compound & symmetry & system & theory & result & measured \\
\hline
IrCuAl2 & P63mc & (10-10) surface, 3.6 Å film & revPBE & density of states within about 0.2 eV of the Fermi level 0.497 states/eV per atom & - \\
Zr$_{2}$BC & R-3m & - & GGA-PBE & lattice constant a 3.358 Å; lattice constant c 16.94 Å & - \\
Si3C2Ge & I-4m2 & (100) surface, 6.5 Å film & GGA-PBEsol & mean distance to the nearest neighbour 1.940 Å; distance between the film's outermost nuclei 5.675 Å; shortest distance between two atoms 1.818 Å & - \\
CoB & Pnma & - & LDA & volume 7.4 Å³ per atom & volume 7.86 Å³/atom (diffraction) \\
In$_{5}$N$_{4}$As & Imm2 & (100) face, thickness t = 5.5 Å & GGA-PBE & ionization potential 4.93 eV & - \\
columbite-type stannic oxide & - & (001) face, thickness t = 10.5 Å & HSE06@PBE & electron affinity 6.48 eV & SnO2 (P42/mnm): electron affinity 4.8 eV \\
Li$_{2}$TaNbO$_{6}$ & Amm2 & - & r²SCAN & calculated band gap 3.85 eV & - \\
cubic cadmium(II) sulfide & F-43m & arsenic dopant on a sulfur site, 1 of 16 replaced & GGA-PBEsol & calculated widest gap near the Fermi level 0.742 eV; calculated gap between filled and empty levels 0.000 eV & undoped CdS (cubic, F-43m): band gap 2.41 eV \\
AlBN2 & Pmc21 & (010) surface, 10.0 Å film & HSE06 & ionization potential 5.98 eV & - \\
AlTaO$_{4}$ (aluminium tantalate) & I4$_{1}$md & (110) face, thickness t = 6.9 Å & GGA-PBE & surface energy 1.04 J/m² & - \\
BP (boron phosphide) & R-3m & (11-20) face, thickness t = 8.1 Å & r²SCAN+D3(BJ)-ATM & ionization potential 5.54 eV & - \\
MoAs (molybdenum monoarsenide) & P6$_{3}$/mmc & - & GGA-PBEsol & density of states within about 0.4 eV of the Fermi level 0.475 states/eV per atom & - \\